[DFT-PBEsol] φ-AgIn2 (#140), +1.6% isotropic strain within the (001) plane: calculated VBM–CBM gap = 0.0 eV [observed: unstrained AgIn2 (C16, I4/mcm): band gap = 0 eV (a metal, no gap)]
[SevenNet-l3i5 (machine-learned potential)] Ba2FeTeO6 (Fm-3m): volume = 14 Å³/atom
[DFT-PBE] Sr2ZrSnO6 (#25): m_e* = 0.31 m_e
[DFT-PBEsol] BeHgZn2Te4 (Pm), +3% biaxial strain in the (001) plane: volume = 29 Å³/atom
[PW91] YScAl2N4 (#25), -2.25% isotropic strain within the (100) plane: hole effective mass m_h* harmonically averaged over directions = 0.480 m_e
[PBE+D3(BJ)] Mo2VReS8 (#187), -2% isotropic strain within the (0001) plane: volume = 16 Å³/atom
[GFN1-xTB (tight binding)] Ga2AlPAs2 (#119): G_H = 31.79 GPa, aggregate Young's modulus Y (VRH) = 81.53 GPa, C11 = 111.5 GPa, C12 = 28.78 GPa, C13 = 47.71 GPa, C33 = 90.68 GPa
[PET-OMat-S (machine-learned potential)] PtPdSi2 (P21/m), -3% biaxial strain in the (010) plane, other dimensions held: lowest Γ-point phonon frequency excluding acoustic modes (imaginary reported as negative) = 57.53 cm^-1
[DFT (LDA)] CdVBiO6 (#2): hole effective mass m_h* harmonically averaged over directions = 1.471 m_e
[optB88-vdW] ordered Si0.5Ge0.5 (#194): volume = 19 Å³/atom
[r2SCAN+D4] ordered CdSe0.5Te0.5 (#160), +1.5% isotropic strain within the (0001) plane: volume = 32 Å³/atom
[PET-OMat-S (machine-learned potential)] Ba4Ti3O10 (#64), pressurized to 3 GPa: volume = 14 Å³/atom
[DFT-r2SCAN] LiCuGa2Se4 (#82): m_e* = 0.16 m_e
[SCAN] In3AlNSb3 (#25), -0.5% isotropic strain within the (001) plane: average DOS within approximately ±0.2 eV of the Fermi level = 0.189 states/eV per atom
[PBE0@PBE] BiSbSe3, free-standing 2D crystal, +2.25% in-plane biaxial strain: calculated direct gap E_g,dir = 1.992 eV
[DFT-HSE06] InGaSSe, sheet: calculated VBM–CBM gap = 2.5 eV
[DFT-PBE] La3Ti2N3O4 (#119), pressurized to 8 GPa: volume = 13 Å³/atom
[rev-vdW-DF2] GeSb2Se4, sheet, +2% uniaxial strain in its plane, at right angles to a shortest lattice vector, other dimensions held: average distance from each atom to its closest neighbor = 2.785 Å, geometric thickness (center to center of the outermost atoms) = 10.42 Å, shortest Sb–neighbor distance in the first coordination shell = 2.795 Å, first-shell Sb bond distance (max.) = 3.009 Å
[PBE0] GaAl6P7 (#8), -2% isotropic strain within the (010) plane: calculated VBM–CBM gap = 2.7 eV
[MACE-MPA-0 (machine-learned potential)] B2 RuAl (#221), +2.4% isotropic strain within the (001) plane: volume = 14 Å³/atom [observed: unstrained RuAl (Pm-3m): volume = 13.39 Å³/atom (diffraction)]
[DFT-r2SCAN] ordered Sc0.25Ga0.5Al0.25N (#111): calculated VBM–CBM gap = 3.0 eV
[DFT-PBE] SnWO5 (#107), pressurized to 20 GPa: volume = 14 Å³/atom
[MACE-MPA-0 (machine-learned potential)] epsilon-CoSi, -1% [001] uniaxial strain: volume = 11 Å³/atom
[GFN1-xTB (tight binding)] Ga4PAs3 (Pc), +1% biaxial strain in the (010) plane: energy relative to the unstrained structure = 1.707 meV per atom, average in-plane stress (tensile positive) = 1.156 GPa